KCaCO₃F (P6̄m2, no. 187), neutral missing K atom (v_K), 28-atom cell by HSEsol => calculated max. energy gap near EF 5.848 eV, calculated gap between the highest occupied and lowest unoccupied levels 0.089 eV, net spin magnetisation per cell 0.977 μ_B, highest spin magnetic moment among all atomic sites 0.136 μ_B
baddeleyite-type NbNO (P2₁/c, no. 14), P on the O site (P_O), 25% P by DFT-r2SCAN => calculated max. energy gap near EF 0.448 eV, calculated gap between the highest occupied and lowest unoccupied levels 0.000 eV [expt.: NbNO (P21/c): band gap 2.1 eV (film)]
BN (Fmm2, no. 42), neutral missing B atom (v_B), 24-atom cell by DFT-HSE06 => calculated max. energy gap near EF 1.811 eV, calculated gap between the highest occupied and lowest unoccupied levels 0.000 eV, net spin magnetisation per cell 2.999 μ_B, highest spin magnetic moment among all atomic sites 0.618 μ_B [expt.: undoped BN (hexagonal (h-BN), P63/mmc): band gap 5.8 eV (reflection)]
zinc-blende Si₀.₅Ge₀.₅ (F4̄3m, no. 216) by DFT-HSE06 => calculated max. energy gap near EF 1.318 eV, calculated gap between the highest occupied and lowest unoccupied levels 1.318 eV [expt.: Si0.5Ge0.5 (alloy, amorphous): optical gap 1.45 eV (film, hydrogenated a-Si,Ge:H, about 50 at.% Ge, glow discharge, Tauc plot)]
W2Se3Te (P3m1), neutral W-on-Te antisite, 24-atom cell by HSE03 => calculated max. energy gap near EF 0.393 eV, calculated gap between the highest occupied and lowest unoccupied levels 0.124 eV
Zn₂SiO₄ phase II by r2SCAN+D3(BJ) => calculated max. energy gap near EF 3.213 eV, calculated gap between the highest occupied and lowest unoccupied levels 3.213 eV [expt.: Zn2SiO4 (willemite, R-3): band gap 5.4 eV]
In₄Ga₃As₇ (P1, no. 1) by DFT-HSE06 => calculated max. energy gap near EF 0.736 eV, calculated gap between the highest occupied and lowest unoccupied levels 0.736 eV
ordered Zr₀.₇₅Hf₀.₂₅O₂ (P4̄m2, no. 115) by DFT-PBE => calculated max. energy gap near EF 4.208 eV, calculated gap between the highest occupied and lowest unoccupied levels 4.208 eV
LuSH (P4/nmm, no. 129) by r2SCANh => calculated max. energy gap near EF 1.271 eV, calculated gap between the highest occupied and lowest unoccupied levels 1.271 eV
LiTiPO5 (Pnma), neutral O vacancy (site 1 of 4), 32-atom cell by mBJ => calculated max. energy gap near EF 3.343 eV, calculated gap between the highest occupied and lowest unoccupied levels 3.343 eV
TiSn₃S₄Se₄ (P3m1, no. 156) by WC => calculated max. energy gap near EF 0.223 eV, calculated gap between the highest occupied and lowest unoccupied levels 0.223 eV
NaScSe₂O₆ (Pnma, no. 62) by DFT-PBEsol => calculated max. energy gap near EF 3.763 eV, calculated gap between the highest occupied and lowest unoccupied levels 3.763 eV [expt.: optical gap 5.5 eV (298 K, UV-vis diffuse reflectance)]
MgCdSSe (P3m1, no. 156), neutral Se on the S site (Se_S), 36-atom cell by DFT-HSE06 => calculated max. energy gap near EF 2.494 eV, calculated gap between the highest occupied and lowest unoccupied levels 2.494 eV
wurtzite CdTe (P63mc), neutral H interstitial, 36-atom cell by optB86b-vdW => calculated max. energy gap near EF 0.477 eV, calculated gap between the highest occupied and lowest unoccupied levels 0.000 eV [expt.: CdTe (P63mc): band gap 1.47 eV (film, UV-Vis absorption)]
LaH₂F (P6/mmm, no. 191), neutral missing F atom (v_F), 32-atom cell by DFT-r2SCAN => calculated max. energy gap near EF 1.587 eV, calculated gap between the highest occupied and lowest unoccupied levels 0.704 eV
CaMgAsI (Pmm2, no. 25), Ge on the As site (Ge_As), 1 in 8 by B3LYP => calculated max. energy gap near EF 1.784 eV, calculated gap between the highest occupied and lowest unoccupied levels 1.784 eV, net spin magnetisation per cell 1 μ_B, highest spin magnetic moment among all atomic sites 0.298 μ_B
Sn₄Ge₇Si (P3m1, no. 156), neutral Ge on the Sn site (Ge_Sn) (site 1 of 4), 36-atom cell by r2SCAN0 (remark: doubtful) => calculated max. energy gap near EF 0.217 eV, calculated gap between the highest occupied and lowest unoccupied levels 0.217 eV
Sn₃N₄ (P31c, no. 159) by DFT-HSE06 => calculated max. energy gap near EF 1.544 eV, calculated gap between the highest occupied and lowest unoccupied levels 1.544 eV [expt.: Sn3N4 (γ, spinel, Fd-3m): band gap 1.55 eV]
stishovite (SiO2) (P42/mnm) by HSE03 => calculated max. energy gap near EF 7.161 eV, calculated gap between the highest occupied and lowest unoccupied levels 7.161 eV [expt.: optical gap 8.75 eV (single crystal, 290 K, optical absorption threshold)]
Mo2Se3Te (P3m1), Sb substituting for Te, 1 in 4 by DFT-HSE06 => calculated max. energy gap near EF 0.700 eV, calculated gap between the highest occupied and lowest unoccupied levels 0.000 eV [expt.: Mo2Se3Te (alloy, P63/mmc): optical gap 1.42 eV (1 layer, photoluminescence peak)]
ScIn2Al3N6 (P31m) by DFT-PBE => calculated max. energy gap near EF 2.176 eV, calculated gap between the highest occupied and lowest unoccupied levels 2.176 eV
ordered Hg₀.₂Mg₀.₈S (Cm, no. 8), Br on the S site (Br_S) (site 2 of 5), 1 in 15 by LAK (remark: doubtful: the moment doesn't fit the electron count, so bands are partly filled on this k-mesh) => calculated max. energy gap near EF 2.079 eV, calculated gap between the highest occupied and lowest unoccupied levels 0.000 eV
zinc-blende AlP, Cd on the Al site (Cd_Al), 1 in 27 by DFT-PBEsol => calculated max. energy gap near EF 1.341 eV, calculated gap between the highest occupied and lowest unoccupied levels 0.000 eV [expt.: undoped AlP (F-43m): band gap 2.42 eV (298 K)]
BaSrCd₄P₄ (P1̄, no. 2), Ge on the P site (Ge_P) (site 1 of 2), 1 in 12 by r2SCAN+D3(BJ)-ATM => calculated max. energy gap near EF 0.894 eV, calculated gap between the highest occupied and lowest unoccupied levels 0.000 eV
Ag2TaNbO6 (R-3), neutral Nb-on-Ta antisite, 40-atom cell by HSE06@PBE => calculated max. energy gap near EF 3.318 eV, calculated gap between the highest occupied and lowest unoccupied levels 3.318 eV
YAlO₃ perovskite, neutral missing O atom (v_O) (4-fold site), 40-atom cell by DFT-r2SCAN => calculated max. energy gap near EF 2.976 eV, calculated gap between the highest occupied and lowest unoccupied levels 2.976 eV
Pb₃Se₂Te (Immm, no. 71) by WC => calculated max. energy gap near EF 0.371 eV, calculated gap between the highest occupied and lowest unoccupied levels 0.371 eV
ordered Sn₀.₂₅Si₀.₇₅O₂ (Pmmm, no. 47), Sb on the Si site (Sb_Si) (site 1 of 3), 1 in 9 by DFT-PBEsol => calculated max. energy gap near EF 2.000 eV, calculated gap between the highest occupied and lowest unoccupied levels 0.000 eV
Bi₂Te₂S, 2D form by DFT-PBEsol => calculated max. energy gap near EF 0.861 eV, calculated gap between the highest occupied and lowest unoccupied levels 0.861 eV
MgCdZn₄O₆ (P2/m, no. 10), neutral Cd on the Zn site (Cd_Zn) (site 2 of 2), 24-atom cell by PBE0@PBE => calculated max. energy gap near EF 2.850 eV, calculated gap between the highest occupied and lowest unoccupied levels 2.850 eV
ordered Si₀.₈₇₅Ge₀.₁₂₅ (Cm, no. 8) by AM05 => calculated max. energy gap near EF 0.310 eV, calculated gap between the highest occupied and lowest unoccupied levels 0.310 eV
emplectite (CuBiS₂), neutral missing Cu atom (v_Cu), 32-atom cell by WC => calculated max. energy gap near EF 0.427 eV, calculated gap between the highest occupied and lowest unoccupied levels 0.000 eV [expt.: undoped CuBiS2 (Pnma): band gap 1.65 eV (approximate value)]